crystal & space group & system & method & remark & result & experiment \\
\hline
RuCu3 & Cmmm & - & HSE06 hybrid DFT & - & computed band gap E_g 0.00 eV & - \\
TaMo2Si6 & C222 & - & TPSS & - & density of states within about 0.2 eV of the Fermi energy 0.280 states/eV per atom & - \\
Zr3PdZn2 & P4/mmm & - & DFT-LDA & - & density of states within about 0.2 eV of the Fermi energy 0.757 states/eV per atom & - \\
Nb2AlSb3 & P-4m2 & - & r2SCAN meta-GGA & - & density of states within about 0.2 eV of the Fermi energy 0.212 states/eV per atom; orientationally averaged unscreened plasma frequency 1.806 eV; in-plane Drude plasma frequency 1.895 eV; free-carrier plasma energy in the c direction 1.613 eV; orientation-averaged ρλ product 59.97 10⁻¹⁶ Ω m²; (ρλ)_ab 53.14 10⁻¹⁶ Ω m² & - \\
Ca2CuO3 & Immm & - & MS-B86bl & - & density of states within about 0.2 eV of the Fermi energy 0.118 states/eV per atom & - \\
CaGaSi & Imma & - & rVV10 & - & density of states within about 0.2 eV of the Fermi energy 0.357 states/eV per atom & - \\
Mg3CoMn6O16 & P3m1 & - & r²SCAN0 & not the ground state & atomic volume 10.0 Å³ per atom & - \\
wurtzite CdTe & - & - & GW (G0W0 from r²SCAN) & - & computed band gap E_g 1.68 eV & CdTe (P63mc): band gap = 1.47 eV (film, UV-Vis absorption) \\
VAu4 & I4/mmm & +3% equibiaxial strain in (001) & rSCAN & - & density of states within about 0.2 eV of the Fermi energy 0.633 states/eV per atom & - \\
HgBi2F8 & C2/m & - & SevenNet-l3i5 (machine-learned potential) & - & K_0 18 GPa & - \\
RuPt2AuAl2 & P-4m2 & - & DFT (PBEsol) & - & orientationally averaged unscreened plasma frequency 3.278 eV; in-plane Drude plasma frequency 3.735 eV; free-carrier plasma energy in the c direction 2.084 eV; orientation-averaged ρλ product 18.76 10⁻¹⁶ Ω m²; (ρλ)_ab 14.62 10⁻¹⁶ Ω m²; ρ_0λ along c 43.28 10⁻¹⁶ Ω m² & - \\
BiCuO4 & Cmmm & -1% biaxial strain in the (001) plane & HSE06 hybrid DFT & - & density of states within about 0.2 eV of the Fermi energy 0.206 states/eV per atom; total energy per atom referenced to zero strain 1.673 meV per atom; ⟨σ_∥⟩ (tension positive) -2.603 GPa & - \\
1T-VSe2 & - & -0.8% equibiaxial strain in (0001) & MN15-L & - & density of states within about 0.2 eV of the Fermi energy 0.441 states/eV per atom; average electron speed at the Fermi level 1.833 10⁵ m/s; spin polarization P close to the Fermi level 80.94 %; maximum local spin moment 1.583 μB & - \\
Sc3Ru2Ga & P4/mmm & - & r2SCAN meta-GGA & - & density of states within about 0.2 eV of the Fermi energy 0.465 states/eV per atom; orientationally averaged unscreened plasma frequency 5.260 eV; in-plane Drude plasma frequency 5.778 eV; free-carrier plasma energy in the c direction 4.028 eV; orientation-averaged ρλ product 11.19 10⁻¹⁶ Ω m²; (ρλ)_ab 9.412 10⁻¹⁶ Ω m² & - \\
NbAl2Mn3 & P4/mmm & on the lattice of HfAl2Mn3 & DFT (PBEsol) & doubtful: it relaxed to a cell whose proportions differ from the given one's by over 8%; without LO-TO splitting & highest phonon wavenumber at q = 0 (without LO–TO splitting) 318 cm-1 & - \\
MgPtZn & Amm2 & - & DFT-LDA & doubtful: it includes the strain energy of another functional's geometry & formation energy -0.56 eV per atom & - \\
CuAgAl2C2O2Cl8 & P1 & +1.5% uniaxial strain along [010] & r²SCAN+D3(BJ) & without LO-TO splitting & highest phonon wavenumber at q = 0 (without LO–TO splitting) 2200 cm-1 & - \\
Fr6Se2IBr & P-6m2 & +1% equibiaxial strain in (0001) & r2SCAN meta-GGA & - & lattice parameter a 8.785 Å; length of lattice vector c 8.995 Å; D_calc 4.704 g/cm3; avg. NN distance r_NN 3.630 Å; min. Br–1NN distance 4.393 Å; first-shell Br bond distance (max.) 4.393 Å & - \\
SrGaB2O6 & R-3 & -1% biaxial strain in the (0001) plane & DFT (PBEsol) & - & atomic volume 11.2 Å³ per atom & - \\
Rb2NaRhBr6 & P-3m1 & - & r²SCAN+D3(BJ) & - & mean clamped-ion dielectric constant 3.328; polarization-averaged long-wavelength refractive index 1.824 & - \\
Ca2Na2SeTeF2 & P4mm & - & DFT (PBEsol) & - & ε(0) 15.9 & - \\
TiMo2Si2C5 & R3m & +2% equibiaxial strain in (0001) & PET-OMAD-S (machine-learned potential) & - & lowest zone-centre optic mode frequency (negative when imaginary) 44.89 cm-1 & - \\
Sn4S5Se3 & Pm & - & DFT-LDA & doubtful & electron band mass 0.36 m_0 & - \\
Al2NP & P3m1 & - & rSCAN & - & atomic volume 15.0 Å³ per atom & - \\
WN2 & P6422 & - & RS-DDH+SOC & - & computed band gap E_g 1.55 eV & - \\
LaFeCo2 & C2/m & - & AM05 & - & net magnetization 0.95 μ_B/atom & - \\
Ti3GaC2 & P63/mmc & - & r2SCAN meta-GGA & - & density of states within about 0.4 eV of the Fermi energy 0.277 states/eV per atom & - \\
LaAgSi & I41md & +2.4% biaxial strain in the (001) plane, other dimensions held & r2SCAN meta-GGA & - & computed band gap E_g 0.00 eV & - \\
Rb2ThSnS4 & P2/m & - & DFT (PBEsol) & without LO-TO splitting & highest phonon wavenumber at q = 0 (without LO–TO splitting) 285 cm-1 & - \\
Rh5Cd & P4/mmm & - & PET-OMAD-S (machine-learned potential) & without LO-TO splitting & highest phonon wavenumber at q = 0 (without LO–TO splitting) 237 cm-1 & - \\
Sc3Zr2TiCo6 & Cmmm & -2.4% biaxial strain in the (001) plane & DFT (PBEsol) & - & computed band gap E_g 0.00 eV & - \\
CdSnTeO6 & P312 & - & r²SCAN+rVV10 & - & computed band gap E_g 2.18 eV & - \\